First-principles data

[rVV10] Al3AuMg3Si2 in P-62m: atomic volume = 18.1 Å^3/atom
[DFT-PBEsol] magnesium germanium nitride in R-3m, +1% [11-20] uniaxial strain: atomic volume = 9.5 Å^3/atom
[DFT-r2SCAN] Os2YGeAs in I4mm: atomic volume = 17.7 Å^3/atom
[DFT-PBEsol] GaZr2C in R3m: atomic volume = 16.6 Å^3/atom
[DFT-r2SCAN] InTi2Hf3 in Cmmm: atomic volume = 20.4 Å^3/atom
[vdW-DF2] SrMg2Ag4 in I4/mmm: atomic volume = 23.4 Å^3/atom
[DFT-r2SCAN] CsCl-type iron monosilicide, under 6 GPa: atomic volume = 9.9 Å^3/atom
[DFT-r2SCAN] PdCs2H6 in Fm-3m: atomic volume = 20.3 Å^3/atom
[SevenNet-0 (machine-learned potential)] VIrMn in P63/mmc: atomic volume = 12.8 Å^3/atom
[DFT (LDA)] TaTiZnGa in I-4m2: atomic volume = 14.8 Å^3/atom
[DFT-HSE06] GaAl3N2AsP in Cm: atomic volume = 15.4 Å^3/atom
[DFT-r2SCAN] ZnCd3SeTe3 in R3m, -0.75% isotropic strain within the (10-10) plane: atomic volume = 31.6 Å^3/atom
[MACE-MPA-0 (machine-learned potential)] Ga4Cu2Fe in I4/mmm, -2% isotropic strain within the (100) plane: atomic volume = 14.1 Å^3/atom
[HSE06+D3(BJ)] Sn2HfTe6 in P-3m1: atomic volume = 29.5 Å^3/atom
[DFT-PBEsol] VB in I41/amd: atomic volume = 8.8 Å^3/atom; vs observed: VB (Cmcm): volume 9.16 Å³/atom (295 K, diffraction)
[PET-OMAD-S (machine-learned potential)] AlIn5As6 in P3m1: atomic volume = 27.3 Å^3/atom
[DFT-r2SCAN] Ba2TeH2 in I4/mmm: atomic volume = 27.0 Å^3/atom
[DFT-PBEsol] Rb2CaCl2I2 in I4/mmm, at 4.5 GPa: atomic volume = 31.1 Å^3/atom
[DFT-PBEsol] CsCl-type AgY: atomic volume = 23.0 Å^3/atom; vs observed: volume 23.70 Å³/atom (diffraction)
[SevenNet-0 (machine-learned potential)] RhSrSi in P4/nmm (remark: doubtful: it relaxed to a cell whose proportions differ from the given one's by over 8%): atomic volume = 22.8 Å^3/atom
[DFT (LDA)] RbIn4I5 in I4/m, +0.75% biaxial strain in the (001) plane: atomic volume = 39.5 Å^3/atom
[DFT-r2SCAN] AuPt5 in P-62m: atomic volume = 15.7 Å^3/atom
[DFT-PBEsol] Ti4C2SSe in P-6m2: atomic volume = 12.6 Å^3/atom
[TPSS] half-Heusler PtTiGe, +3% isotropic strain within the (110) plane: atomic volume = 18.2 Å^3/atom
[DFT-r2SCAN] TaBiCa2O6 in R-3: atomic volume = 14.1 Å^3/atom
[Tersoff (force field)] zinc-blende SiGe, under 4.5 GPa: atomic volume = 20.3 Å^3/atom
[DFT-r2SCAN] beryllium oxide in P63/m: atomic volume = 8.1 Å^3/atom; vs observed: BeO (P63mc): volume 6.90 Å³/atom (diffraction)
[MACE-MPA-0+D3(BJ) (machine-learned potential)] VHfAgO5 in C2/c (remark: doubtful: it relaxed to a cell whose proportions differ from the given one's by over 8%): atomic volume = 14.5 Å^3/atom
[SG4] InAlCu2Se4 in I-4: atomic volume = 22.6 Å^3/atom
[DFT-r2SCAN] Bi3GaAl2Rb3H3 in R3: atomic volume = 28.1 Å^3/atom
[vdW-DF2] VCr3 in Fm-3m: atomic volume = 12.5 Å^3/atom
[WC] Al2Ga3Sc in P-3m1: atomic volume = 17.2 Å^3/atom